Computed values

Task: estimate the MACE-MPA-0 (machine-learned potential) result for the (10-10) surface of CaMgAl [P-62m] (20.3 Å film).
Answer: surface energy 0.81 J/m2

Task: estimate the hybrid DFT (HSE06) result for Li2RaGeTe3Se [Cm].
Answer: calculated band gap 1.31 eV

Q: What does DFT-PBEsol give for Cu2FeAlO4 [P-3m1] (remark: doubtful)?
A: The shear modulus (Hill average) is 61.48 GPa, the Young's modulus (Hill average) is 166.5 GPa, the elastic constant C11 is 237.0 GPa, the elastic constant C12 is 125.8 GPa, the elastic constant C13 is 138.0 GPa and the elastic constant C33 is 558.2 GPa.

Task: estimate the DFT (r2SCAN) result for a Rh-on-Ti substitution (Rh_Ti) in C54-titanium disilicide (6.25% Rh doping).
Answer: lattice constant a 4.759 Å, lattice constant b 8.235 Å, lattice constant c 8.506 Å, mean distance from the doped site to its 10 nearest neighbours 2.703 Å and change in volume per atom -0.542 %

Task: estimate the DFT-PBEsol result for the (001) face of Li9BiSb2 [Immm] (6.9 Å thick).
Answer: ionization energy 3.98 eV

Task: estimate the HSE12 result for the (11-20) surface of La2FeCoO6 [R-3] (10.9 Å film).
Answer: ionization energy 6.76 eV

Task: estimate the DFT (r2SCAN) result for neutral interstitial Sn (Sn_i) in ordered Sn0.375Ge0.5625Si0.0625 [Cm] (32-atom host supercell, chemical potentials taken from the elemental phases).
Answer: formation energy 2.23 eV

Q: What does optB88-vdW give for the (0001) face of MoPt3Pd3 [P6_3/m] (11.2 Å thick) (remark: doubtful: it includes the strain energy of another functional's geometry)?
A: The surface energy is 1.93 J/m2.

Task: estimate the HISS result for LaTi2Ga4 [I4/mmm].
Answer: density of states within about 0.2 eV of the Fermi level 0.486 states/eV per atom

Task: estimate the BEEF-vdW result for cubic quadruple perovskite CaMn7O12 (remark: not the ground state).
Answer: density of states within about 0.4 eV of the Fermi level 0.239 states/eV per atom, spin polarisation near the Fermi level 39.02 % and largest spin moment on one atom 3.783 μB

Task: estimate the DFT (r2SCAN) result for TiNbCN [P4mm].
Answer: lattice constant a 3.097 Å and lattice constant c 8.734 Å

Q: What does vdW-DF2 give for Ta3NiS6 [P6_322]?
A: The density of states within about 0.4 eV of the Fermi level is 0.491 states/eV per atom, the spin polarisation near the Fermi level is 3.22 % and the largest spin moment on one atom is 0.723 μB.

Q: What does rMS-RPBEl give for CoPdSb2 [P-3m1]?
A: The density of states within about 0.2 eV of the Fermi level is 0.581 states/eV per atom and the mean Fermi velocity is 5.306 10⁵ m/s.

Q: What does MEAM (force field) give for FeCoNi [Pnma] (remark: without LO-TO splitting)?
A: The highest zone-center phonon frequency is 307 cm-1.

Q: What does DFT-PBEsol give for the (010) face of ordered PbS0.2Te0.8 [C2/m] (4.5 Å thick)?
A: The electron affinity is 3.55 eV.

Q: What does DFT (LDA) give for a Ge-on-Ga substitution (Ge_Ga) (site 1 of 2) in Ga2Al4P3As3 [P3m1] (site fraction 1/8) (remark: doubtful: the moment doesn't fit the electron count, so bands are partly filled on this k-mesh)?
A: The net spin moment of the cell is 0.544 μB and the largest spin moment on one atom is 0.054 μB.

Q: What does DFT-PBEsol give for neutral Ga on the P site (Ga_P) (site 1 of 4) in GaAl5P4As2 [P3m1] (36-atom host supercell, chemical potentials taken from the elemental phases)?
A: The formation energy is 3.49 eV.

Task: estimate the DFT (LDA) result for the (11-20) face of ordered Mg0.25Hg0.25Zn0.5Te [P3m1] (11.0 Å thick).
Answer: calculated smallest direct gap 1.233 eV

Task: estimate the hybrid DFT (HSE06) result for an As-on-S substitution (As_S) (next to 5 Pb and 1 Sn) in Pb3Sn2S3Te2 [Cm] (site fraction 1/9).
Answer: calculated widest gap near the Fermi level 0.599 eV and calculated gap between filled and empty levels 0.000 eV

Task: estimate the hybrid DFT (HSE06) result for Y substituting for Pd in TaPd [P4/nmm] (1 in 16).
Answer: density of states within about 0.4 eV of the Fermi level 0.501 states/eV per atom

Task: estimate the DFT (r2SCAN) result for a neutral missing Al atom (V_Al) in MnAlB [C2/m] (36-atom host supercell, chemical potentials taken from the elemental phases).
Answer: formation energy 2.42 eV

Task: estimate the PET-OMat-S (machine-learned potential) result for the (110) face of Ta3Nb4Rh [P4/mmm] (11.5 Å thick).
Answer: surface energy 2.11 J/m2

Task: estimate the r2SCAN+rVV10 result for the (110) face of RuCoNi [I4mm] (10.8 Å thick).
Answer: density of states within about 0.2 eV of the Fermi level 0.950 states/eV per atom, spin polarisation near the Fermi level -17.48 % and largest spin moment on one atom 2.107 μB

Task: estimate the DFT (r2SCAN) result for a neutral W vacancy (next to 2 Mo and 6 Ta) in Ta5W6Mo [Immm] (24-atom cell).
Answer: mean outward shift of the defect site's first shell of neighbours -0.054 Å and largest shift of a host atom 0.079 Å

Task: estimate the hybrid DFT (HSE06) result for the (0001) face of VSn2 [P6_222] (4.9 Å thick).
Answer: spin polarisation near the Fermi level -9.94 % and largest spin moment on one atom 3.038 μB

Q: What does DFT-PBEsol give for the (110) surface of Rh2CoSe6 [C2/m] (3.6 Å film)?
A: The surface energy is 0.92 J/m2.

Task: estimate the hybrid DFT (HSE06) result for Sb substituting for Bi (3-fold site) in Bi2Te2S [P-1] (1 in 12).
Answer: calculated widest gap near the Fermi level 0.810 eV and calculated gap between filled and empty levels 0.810 eV
As measured, undoped Bi2Te2S (R-3m) has a band gap of 0.22 eV (polycrystal, from the Seebeck coefficient against temperature).

Q: What does hybrid DFT (HSE06) give for a vanadium-on-Si substitution in hafnon (hafnium silicate) (site fraction 1/8) (remark: doubtful)?
A: The calculated widest gap near the Fermi level is 2.705 eV.
Experiment gives undoped HfSiO4 (amorphous) a band gap of 6.0 eV.

Task: estimate the DFT (r2SCAN) result for a S-on-C substitution (S_C) in CaMo2Ge2C [P4/mmm] (site fraction 1/4).
Answer: lattice constant a 4.237 Å, lattice constant c 5.750 Å, mean distance from the doped site to its 4 nearest neighbours 2.404 Å and change in volume per atom 3.636 %

Q: What does DFT (r2SCAN) give for the (11-20) face of Sc2Te3 (scandium(III) telluride) [R-3] (10.6 Å thick)?
A: The calculated band gap is 0.85 eV.

Q: What does DFT-PBEsol give for a neutral missing As atom (V_As) (next to 4 In) in ordered In0.8Ga0.2As [I-4] (40-atom host supercell, chemical potentials taken from the elemental phases)?
A: The formation energy is 2.45 eV.

Task: estimate the SG4 result for a Ge-on-C substitution (Ge_C) (next to 4 W) in W2TiSiC4 [P3m1] (site fraction 1/16) (remark: doubtful: it includes the strain energy of another functional's geometry).
Answer: substitution energy 1.69 eV